DFT results

r²SCAN predicts that ceria (CeO2) (Fm-3m, cubic) (at a pressure of 2.5 GPa) has a hole conductivity effective mass (directional harmonic mean) of 1.376 m_e.

PBEsol gives 3C-SiC (F-43m, cubic) (ε_biax = +3% in the (110) plane, all other strains zero) a hole conductivity effective mass (directional harmonic mean) of 0.486 m_e, a ΔE vs. the undeformed cell of 31.44 meV per atom and a mean biaxial stress (tension positive) of 15.56 GPa. Experiment gives unstrained SiC (3C, F-43m) a hole mass of 0.45 m_e.

LAK predicts that hexagonal La2O3 (P-3m1) (-3.6% uniaxial strain along [0001]) has a hole conductivity effective mass (directional harmonic mean) of 1.851 m_e, a ΔE vs. the undeformed cell of 6.706 meV per atom and a uniaxial normal stress (compression negative) of -3.170 GPa.

PBEsol gives B1 SrS (+0.75% (001) biaxial strain) a hole conductivity effective mass (directional harmonic mean) of 0.506 m_e, an isotropic shear modulus μ (Hill approximation) of 33.76 GPa, a Young's modulus E in the Hill approximation of 82.79 GPa, a ΔE vs. the undeformed cell of 1.173 meV per atom and a mean biaxial stress (tension positive) of 0.967 GPa.

GFN1-xTB (tight binding) predicts that wurtzite BAs (P63mc) has a hole conductivity effective mass (directional harmonic mean) of 0.263 m_e.

PBEsol predicts that ZrSiC2 (R3m) has a hole conductivity effective mass (directional harmonic mean) of 0.759 m_e.

PBE gives cubic Rb2Te (remark: doubtful) a hole conductivity effective mass (directional harmonic mean) of 2.365 m_e.

LAK gives BeHgS2 (R3m) (+1.2% uniaxial strain along [0001]) a hole conductivity effective mass (directional harmonic mean) of 0.450 m_e, a ΔE vs. the undeformed cell of 1.245 meV per atom and a uniaxial normal stress (compression negative) of 1.660 GPa.

GFN1-xTB (tight binding) predicts that BN (Fmm2, orthorhombic) (at a pressure of 1 GPa) (remark: doubtful) has a hole conductivity effective mass (directional harmonic mean) of 1.391 m_e.

r2SCAN+D4 predicts that InAlPAs (Pmm2, orthorhombic) (-0.5% (001) biaxial strain) has a hole conductivity effective mass (directional harmonic mean) of 0.231 m_e, a ΔE vs. the undeformed cell of 0.420 meV per atom and a mean biaxial stress (tension positive) of -0.550 GPa.

r²SCAN predicts that Bi2O2Se (I4/mmm) (+2.25% biaxial strain in the (001) plane, other dimensions held) has a hole conductivity effective mass (directional harmonic mean) of 0.521 m_e. In the lab, unstrained Bi2O2Se (I4/mmm) shows a hole mass of 2.41 m_e (single crystal, longitudinal, ARPES).

r²SCAN gives CdTe (under uniaxial strain of +3% in the [001] direction, other dimensions fixed) a hole conductivity effective mass (directional harmonic mean) of 0.198 m_e, a ΔE vs. the undeformed cell of 4.979 meV per atom and a uniaxial normal stress (compression negative) of 1.499 GPa. As measured, unstrained CdTe (F-43m) has a hole mass of 0.72 mₑ (of the heavy hole).